Computed values

* monoclinic GaAl2SbP2 (space group No. 8): GGA-PBEsol polycrystalline transverse sound velocity 3.299 km/s, Debye temperature derived from elastic moduli 385.0 K
* monoclinic Pb2Ti3O8 (space group No. 12), +0.5% (010) biaxial strain: HSE calculated VBM–CBM gap 2.94 eV
* orthorhombic La2HfO5 (space group No. 63): GGA-PBEsol atomic volume 17.2 Å³/atom
* In2Al2N3Sb (space group Pmm2): HSE minimum optical phonon frequency ω_min at the Γ point (imaginary modes negative) 43.91 1/cm
* cubic BaTiIrGa (space group No. 216): LDA atomic volume 18.5 Å³/atom
* hexagonal Ni6HfAl (space group No. 187): r²SCAN ρ 9.771 g cm⁻³, mean NN distance 2.494 Å, unit-cell parameter a 5.151 Å, lattice parameter c 4.125 Å, average of the 12 shortest interatomic distances from the Ni site 2.554 Å
* trigonal HfTaGaC (space group No. 164): HSE (remark: doubtful: it includes the strain energy of another functional's geometry) formation energy -0.75 eV atom⁻¹
* TaIn3 (space group I4/mmm): PET-OMat-S (machine-learned potential) stiffness matrix element C44 34.18 GPa, ν_VRH 0.299, polycrystalline P-wave velocity 3.703 km/s, polycrystalline transverse sound velocity 1.983 km/s, Debye temperature derived from elastic moduli 237.5 K
* MgHgSe2 (space group P-4m2), +2.4% biaxial strain in the (001) plane: r²SCAN unit-cell parameter a 4.419 Å, lattice parameter c 5.757 Å, ρ 5.655 g cm⁻³, mean NN distance 2.612 Å, d_min(Se–first shell) 2.585 Å, longest Se–X distance (X = first-shell neighbor) 2.691 Å
* TiGeO4 (space group I-4m2), -2.4% biaxial strain in the (110) plane: HISS calculated VBM–CBM gap 4.89 eV
* hexagonal RbScTe2 (space group No. 194), -0.8% (0001) biaxial strain: DD-PBE0 calculated VBM–CBM gap 1.63 eV
* ZrAgZn2 (space group Fm-3m): GGA-PBEsol minimum optical phonon frequency ω_min at the Γ point (imaginary modes negative) 128.1 1/cm, electron-phonon coupling strength λ 0.477, electron mean free path λ (300 K) 5.623 nm
* PbHg2ZnS4 (space group I-42m): GGA-PBEsol formation energy -0.36 eV atom⁻¹
* cubic Pd7Hg (space group No. 225): GGA-PBEsol minimum optical phonon frequency ω_min at the Γ point (imaginary modes negative) 83.93 1/cm
* LaYGe2 (space group Amm2): GGA-PBEsol atomic volume 24.2 Å³/atom
* orthorhombic ZrTiGe2O8 (space group No. 71), at p = 5 GPa: PET-OMat-S (machine-learned potential) (remark: without LO-TO splitting) ω_max(Γ) 808 1/cm
* Ti2Bi5S12 (space group C2/m): r2SCAN+rVV10 density of states within about 0.4 eV of the Fermi energy 0.414 states/eV per atom
* B2PSb (space group R3m), +1.5% biaxial strain in the (11-20) plane: GGA-PBEsol E_strained − E_unstrained 6.385 meV atom⁻¹, average in-plane stress (tensile positive) 4.644 GPa
* orthorhombic Rb2BeO2 (space group No. 72): GGA-PBEsol average electron effective mass 0.43 m0
* tetragonal Ta2CuAs4 (space group No. 115): MACE-MPA-0 (machine-learned potential) atomic volume 17.2 Å³/atom
* tetragonal Ag2CdZrO4 (space group No. 82): HSE calculated lowest direct band-gap energy E_dir 1.884 eV
* SrCaSn2O6 (space group Pmc21), on the lattice of SrCaPb2O6: r2SCAN+rVV10 calculated VBM–CBM gap 1.93 eV
* orthorhombic BiCuO4 (space group No. 65), +1% (001) biaxial strain: GGA-PBEsol atomic volume 11.8 Å³/atom
* rhombohedral CdSiF6 (space group No. 148), +2% (10-10) biaxial strain: GGA-PBEsol atomic volume 13.1 Å³/atom
* Al5As4Sb (space group I-4m2): r²SCAN formation energy -0.54 eV atom⁻¹
* monoclinic Zr2PbGeS6Se2 (space group No. 8), at p = 1.5 GPa: r2SCAN+D3(BJ) minimum optical phonon frequency ω_min at the Γ point (imaginary modes negative) 34.78 1/cm
* tetragonal AlBAs2 (space group No. 115): r2SCAN+D3(BJ) atomic volume 17.8 Å³/atom
* Pb2MgSnSe4 (space group P2/m), +0.75% uniaxial strain along [010]: r2SCAN+rVV10+SOC E_strained − E_unstrained 0.284 meV atom⁻¹, uniaxial tensile stress (negative in compression) 0.465 GPa
* trigonal Bi4Sb2Se3 (space group No. 164), at the lattice parameters of Bi4As2Se3: HSE06+D3 mean NN distance 2.917 Å, average of the 6 shortest interatomic distances from the Sb site 3.080 Å
* cubic MoRu2Zn (space group No. 225), at p = 10 GPa: LDA minimum optical phonon frequency ω_min at the Γ point (imaginary modes negative) 164.2 1/cm
* trigonal Pt2Zn2Si (space group No. 164), at the lattice parameters of Pt2Zn2Ge: GGA-PBEsol calculated VBM–CBM gap 0.00 eV
* tetragonal Sr2ScO3Cl (space group No. 129), ε_[110] = +3%, uniaxial: r²SCAN unit-cell parameter a 4.133 Å, lattice parameter c 13.99 Å, ρ 4.223 g cm⁻³, mean NN distance 2.289 Å, d_min(Cl–first shell) 2.944 Å, longest Cl–X distance (X = first-shell neighbor) 3.639 Å [experiment: unstrained Sr2ScO3Cl (P4/nmm): a = 4.081, c = 14.111 Å (single crystal, X-ray diffraction)]